Simulation summary

| Formula | Symmetry | Case | Method | Result | experiment |
|---|---|---|---|---|---|
| La-Mg-Pd compound LaMgPd | P6̄2m, No. 189 | - | r2SCAN+rVV10 | mass per unit volume 6.30 g/cm^3; E_hull (compound itself excluded from the hull) -10 meV per atom; cohesive energy 4.13 eV per atom; N(EF) 0.71 per eV per atom | - |
| TiW2Cd | P4/nmm | - | r2SCAN | G 85 GPa; Young's modulus (Y) 215 GPa | - |
| Sb4Se3S3 | P21/m | - | HSE06 | calculated Eg 1.53 eV | Sb4Se3S3 (alloy, Pnma): band gap = 1.33 eV (nanostructure, optical absorption) |
| calcium titanium oxide (Ca₂Ti₃O₈) | C2/m, No. 12 | - | r2SCAN | depth of the hole polaron level 2.05 eV; hole self-trapping energy 0.71 eV; O-centered hole polaron level depth 2.05 eV | - |
| copper cadmium indium selenide (CuCd₂InSe₄) | Cm, No. 8 | - | r2SCAN+rVV10 | compression modulus 56 GPa | - |
| BAsSe3 | P21/c | - | r2SCAN+rVV10 | formation energy -0.11 eV per atom | - |
| AlB2-type ScB₂ | - | species: O2 | r2SCAN | exothermicity of the O₂ uptake reaction 9.48 eV per molecule; first-step O₂ uptake by mass 44.1 % | - |
| In2O3 | Pnma | (010) surface | r2SCAN | semilocal electron affinity χ = E_vac − EC 4.86 eV; ionization potential (semilocal DFT) 5.76 eV | In2O3 (Ia-3): electron affinity = 4.3 eV, ionisation energy = 8.15 eV |